Simulation summary

| crystal | space group | system | theory | result | experimental value |
|---|---|---|---|---|---|
| SrGa2O4 | P21/c | - | r2SCANh | low-frequency dielectric constant 9.6 | static permittivity = 9.2 (ceramic, microwave frequency, sintered at 1275 C) |
| MgO | - | with r2SCAN cell and atomic positions | G0W0 from HSE06 | theoretical minimum direct band gap 8.48 eV | band gap = 7.7 eV (approximate) |
| CrB-type NbB | Cmcm | - | r2SCAN+rVV10 | binding energy per atom relative to free atoms 7.40 eV atom⁻¹ | - |
| LiFePO4 | Pnma | - | r2SCAN | enthalpy of formation -2.19 eV atom⁻¹ | formation enthalpy = -1616 kJ/mol (triphylite, 298 K) |
| half-Heusler MnPtSn | F-43m | - | optB88-vdW | enthalpy of formation -0.31 eV atom⁻¹ | - |
| Rb3Ta2AsS11 | Cc | - | r2SCAN | volume per atom 27.3 Å3/atom | volume = 25.67 Å³/atom (100 K, diffraction) |
| Rb4Ge(P2S6)2 | C2/c | - | r2SCAN+D4 | volume per atom 27.4 Å3/atom | volume = 27.35 Å³/atom (293 K, diffraction) |
| HfAu | P4/nmm | - | HSE06, corrected for spin-orbit coupling | enthalpy of formation -0.58 eV atom⁻¹ | - |